DFT (r2SCAN) predicts that Mn<sub>3</sub>Co<sub>20</sub>B<sub>6</sub> in Fm-3m has a shear modulus of 109 GPa and a Young's modulus of 277 GPa.

hybrid DFT (HSE06) predicts that Ag<sub>3</sub>SbS<sub>4</sub> in I-42m has a formation energy of -0.20 eV per atom.

r2SCAN+U gives Pr<sub>2</sub>NiCoO<sub>6</sub> in P2<sub>1</sub>/c a density of 7.25 g/cm³ and an energy above competing phases of -13 meV/atom.

When MgCr2O4 (Fd-3m) is measured, the band gap is 3.47 eV (nanostructure, UV-vis absorbance). DFT (r2SCAN) predicts that spinel magnesium chromite has a calculated band gap of 2.79 eV.

AFQMC on cohesion (with the RPA's size correction) predicts that hexagonal lithium phosphide has a cohesive energy by AFQMC of 2.92 eV per atom and a share of the cohesive energy that comes from correlation of 39.3 %.

r2SCAN+rVV10 gives Ca2Al2O5 in Ima2 a calculated band gap of 4.29 eV.

PET-OMat corrected by r2SCAN, by heating in classical dynamics gives ErCrF6 in Fm-3m a temperature of its mean structure's first change of symmetry in dynamics under a potential corrected by DFT of 125 K.

anisotropic Eliashberg theory in r2SCAN gives TaGe in P2<sub>1</sub>3 a superconducting temperature by anisotropic Eliashberg theory in r2SCAN of 0.0 K.